Computed values

We ran optB88-vdW on Mg$_2$Cd$_5$STe$_6$ [#8] and found that its calculated largest spacing between adjacent energy levels near the Fermi level is 0.804 eV and its calculated highest occupied to lowest unoccupied eigenvalue gap is 0.804 eV.
We ran rMS-RPBEl on Ba$_2$Bi$_2$O$_2$Te$_3$ [#12] and found that its calculated largest spacing between adjacent energy levels near the Fermi level is 1.242 eV and its calculated highest occupied to lowest unoccupied eigenvalue gap is 1.242 eV.
We ran hybrid DFT (HSE06) on a neutral chlorine vacancy defect (site 3 of 3) in a sheet of Nb$_3$TeCl$_7$ (33 atoms/cell) and found that its calculated largest spacing between adjacent energy levels near the Fermi level is 1.104 eV, its calculated highest occupied to lowest unoccupied eigenvalue gap is 1.104 eV, its total magnetic moment per cell is 1 μB and its max. atomic spin moment m$_s$ is 0.231 μB.
We ran r2SCAN0 on a neutral antimony antisite on the arsenic site (site 2 of 2) in Ga$_3$Al$_4$As$_2$Sb$_5$ [#1] (28 atoms/cell) and found that its calculated largest spacing between adjacent energy levels near the Fermi level is 2.197 eV and its calculated highest occupied to lowest unoccupied eigenvalue gap is 2.197 eV.
When an antimony atom occupying a phosphorus lattice site in GaAl$_5$PAs$_5$ [#25] (1 out of 4) is calculated with DFT (LDA), the calculated largest spacing between adjacent energy levels near the Fermi level is 1.268 eV and the calculated highest occupied to lowest unoccupied eigenvalue gap is 1.268 eV.
When BaGe$_7$P$_{12}$ [#148] is calculated with WC, the calculated largest spacing between adjacent energy levels near the Fermi level is 1.021 eV and the calculated highest occupied to lowest unoccupied eigenvalue gap is 1.021 eV. Measurements on it find a band gap of 1.6 eV (powder, diffuse reflectance).
When an arsenic atom occupying a nitrogen lattice site in Al$_2$NP [#26] (1 out of 16) is calculated with hybrid DFT (HSE06) (remark: doubtful: the cell isn't fully relaxed), the calculated largest spacing between adjacent energy levels near the Fermi level is 1.429 eV and the calculated highest occupied to lowest unoccupied eigenvalue gap is 1.429 eV.
We ran DFT (PBEsol) on a chromium atom occupying a magnesium lattice site in magnesium metasilicate perovskite (1 out of 8) and found that its calculated largest spacing between adjacent energy levels near the Fermi level is 2.550 eV and its calculated highest occupied to lowest unoccupied eigenvalue gap is 0.568 eV. In the lab, undoped MgSiO3 (enstatite, Pbca) shows a band gap of 8.8 eV (300 K, normal-incidence specular reflectance).
We ran r2SCAN+rVV10 on a cadmium atom occupying a thallium lattice site in TlHgAsS$_3$ [#64] (12.5% Cd doping) and found that its calculated largest spacing between adjacent energy levels near the Fermi level is 0.886 eV and its calculated highest occupied to lowest unoccupied eigenvalue gap is 0.000 eV.
When a gold atom occupying a zinc lattice site in wurtz-kesterite Li$_2$ZnSnS$_4$ (25% Au doping) is calculated with B1WC, the calculated largest spacing between adjacent energy levels near the Fermi level is 1.693 eV, the calculated highest occupied to lowest unoccupied eigenvalue gap is 1.152 eV, the total magnetic moment per cell is 1 μB and the max. atomic spin moment m$_s$ is 0.299 μB. As measured, undoped Li2ZnSnS4 (Pc) has a band gap of 2.87 eV (powder, diffuse reflectance).
We ran evGW0@PBEsol on Cu substituting for Ag in AgCNS [Pnnm] (1 in 8) and found that its calculated largest spacing between adjacent energy levels near the Fermi level is 3.503 eV and its calculated highest occupied to lowest unoccupied eigenvalue gap is 3.503 eV. Measurements on AgCNS (C2/c) find a band gap of 3.4 eV (powder, nanostructure, diffuse reflectance).
We ran hybrid DFT (HSE06) on Ag$_3$CuIn$_4$Te$_8$ [#81] and found that its calculated largest spacing between adjacent energy levels near the Fermi level is 0.941 eV and its calculated highest occupied to lowest unoccupied eigenvalue gap is 0.941 eV.
We ran HSE06+D3(BJ) on Al substituting for In (site 2 of 2) in γ-InSe [R3m] (1 in 14) and found that its calculated largest spacing between adjacent energy levels near the Fermi level is 1.233 eV and its calculated highest occupied to lowest unoccupied eigenvalue gap is 1.233 eV. Experimentally, undoped InSe (γ, R3m) has a band gap of 1.25 eV (single crystal, 298 K, PL peak energy, exfoliated multilayer flake about 20 nm thick, photoluminescence).
We ran HSE03 on In2PAs [Pmc21] and found that its calculated largest spacing between adjacent energy levels near the Fermi level is 0.777 eV and its calculated highest occupied to lowest unoccupied eigenvalue gap is 0.777 eV.
We ran HLE17 on a sulfur atom occupying an oxygen lattice site in UO$_2$F$_2$ (uranium difluoride dioxide) [#166] (1 out of 14) (remark: doubtful) and found that its calculated largest spacing between adjacent energy levels near the Fermi level is 1.233 eV.
We ran MS1 on Al$_5$As$_2$Sb$_3$ [#8] and found that its calculated largest spacing between adjacent energy levels near the Fermi level is 1.466 eV and its calculated highest occupied to lowest unoccupied eigenvalue gap is 1.466 eV.